DFT results

BeUN₂ in I4̄2d
functional: PBE
maximum atomic magnetic moment μ_max: 1.55 Bohr magnetons
μ_0M_s: 0.53 T
magnitude of the spin polarization at the Fermi level: 100 %
energy change from FM to the most stable non-FM ordering: 69 meV per magnetic atom

Li₆PdBr₈ in Fm3̄m
functional: r2SCAN+rVV10
maximum atomic magnetic moment μ_max: 1.14 Bohr magnetons
μ_0M_s: 0.00 T
energy change from FM to the most stable non-FM ordering: -31 meV per magnetic atom

monoclinic wolframite-type cupric tungstate
functional: r²SCAN
maximum atomic magnetic moment μ_max: 0.68 Bohr magnetons
μ_0M_s: 0.00 T
energy change from FM to the most stable non-FM ordering: -12 meV per magnetic atom
lab value: CuWO4 (P-1): ordered moment 0.67 μB (for Cu)

Li₄CrSbO₆ in C2
functional: r²SCAN
maximum atomic magnetic moment μ_max: 2.41 Bohr magnetons
μ_0M_s: 0.00 T
energy change from FM to the most stable non-FM ordering: -5 meV per magnetic atom

Mn₂O₃ (manganic oxide) in Pbcn
functional: r2SCAN+rVV10
maximum atomic magnetic moment μ_max: 3.17 Bohr magnetons
μ_0M_s: 0.00 T
energy change from FM to the most stable non-FM ordering: -47.7 meV per magnetic atom
lab value: Mn2O3 (Pbca): ordered moment 3.1 μB (for Mn, 2 K, neutron powder diffraction)

K3MnO3Br in P63/m
functional: r²SCAN
maximum atomic magnetic moment μ_max: 2.41 Bohr magnetons
μ_0M_s: 0.00 T
energy change from FM to the most stable non-FM ordering: -162.7 meV per magnetic atom

SrMnAs in P63/mmc
functional: r²SCAN
maximum atomic magnetic moment μ_max: 3.74 Bohr magnetons
μ_0M_s: 0.00 T
magnitude of the spin polarization at the Fermi level: 0.0 %
energy change from FM to the most stable non-FM ordering: -33 meV per magnetic atom

EuAlF₅ in C2/c
functional: PBE
maximum atomic magnetic moment μ_max: 6.71 Bohr magnetons
μ_0M_s: 0.76 T
energy change from FM to the most stable non-FM ordering: 0.0 meV per magnetic atom

Mn₃Fe₂O₈ in C2/m
functional: PBE+U
maximum atomic magnetic moment μ_max: 3.52 Bohr magnetons
μ_0M_s: 0.00 T
energy change from FM to the most stable non-FM ordering: -146 meV per magnetic atom

Na₃FeO₄ (sodium ferrate(V)) in P2/c
functional: r²SCAN
maximum atomic magnetic moment μ_max: 2.31 Bohr magnetons
μ_0M_s: 0.00 T
energy change from FM to the most stable non-FM ordering: -35 meV per magnetic atom

CrZn₂ in P6/mmm
functional: PBE
maximum atomic magnetic moment μ_max: 3.06 Bohr magnetons
μ_0M_s: 0.00 T
magnitude of the spin polarization at the Fermi level: 0.0 %
energy change from FM to the most stable non-FM ordering: -255 meV per magnetic atom

KFeAs2 in P21/m
functional: PBE
maximum atomic magnetic moment μ_max: 1.99 Bohr magnetons
μ_0M_s: 0.00 T
magnitude of the spin polarization at the Fermi level: 0.0 %
energy change from FM to the most stable non-FM ordering: -65 meV per magnetic atom

MgCoO₂ in C2/c
functional: r2SCAN+U
maximum atomic magnetic moment μ_max: 2.60 Bohr magnetons
μ_0M_s: 0.00 T
energy change from FM to the most stable non-FM ordering: -33.3 meV per magnetic atom

MnCoSi in P6̄2m
functional: r²SCAN
maximum atomic magnetic moment μ_max: 3.33 Bohr magnetons
μ_0M_s: 1.37 T
magnitude of the spin polarization at the Fermi level: 72 %
energy change from FM to the most stable non-FM ordering: 94 meV per magnetic atom
lab value: MnCoSi (TiNiSi type, Pnma): ordered moment 3 μB (for Mn, approximate)

K2FeF5 in P4/mmm
functional: r2SCAN+U
maximum atomic magnetic moment μ_max: 4.04 Bohr magnetons
μ_0M_s: 0.00 T
energy change from FM to the most stable non-FM ordering: -55 meV per magnetic atom
lab value: K2FeF5 (Pna21): ordered moment 3 μB (for Fe, neutron diffraction)

MoBr₃ (molybdenum(III) bromide) in P6₃/mcm
functional: r2SCAN+U+rVV10
maximum atomic magnetic moment μ_max: 2.25 Bohr magnetons
μ_0M_s: 0.00 T
energy change from FM to the most stable non-FM ordering: -128 meV per magnetic atom